DFT results

1. EuV2Os4Si2 (I4/mmm, #139): r2SCAN meta-GGA calculated band gap 0.00 eV
2. ordered In0.25Ga0.75N (Pmn21, #31): HSE06 hybrid DFT calculated band gap 2.38 eV; vs observed: In0.25Ga0.75N (alloy, wurtzite, P63mc): band gap 2.71 eV (film, spectroscopic ellipsometry)
3. LiBe(SO4)F (P21/m): HSE06 hybrid DFT calculated band gap 8.65 eV
4. Cs2Pt3Se4 (Fmmm, #69): HSEsol calculated band gap 2.19 eV
5. Ir3Sn7 (Im-3m, #229): DFT (PBE) calculated band gap 0.00 eV
6. CsNaNiP2 (Cmcm, #63): HSE06 hybrid DFT calculated band gap 1.80 eV
7. VO (P63/mmc, #194): HSE06 hybrid DFT calculated band gap 3.29 eV
8. LaZnNTe (P4/nmm, #129): HSE06 hybrid DFT calculated band gap 0.00 eV
9. Cs5MnS3I (P1, #1): DFT (PBE) calculated band gap 1.02 eV
10. CsAuBr4 (C2/c, #15): HSE06 hybrid DFT calculated band gap 2.43 eV
11. K3TiS4 (Pmm2): DD-r2SCANH calculated band gap 2.47 eV
12. HfVF6 (Fm-3m, #225): HSE06 hybrid DFT calculated band gap 3.87 eV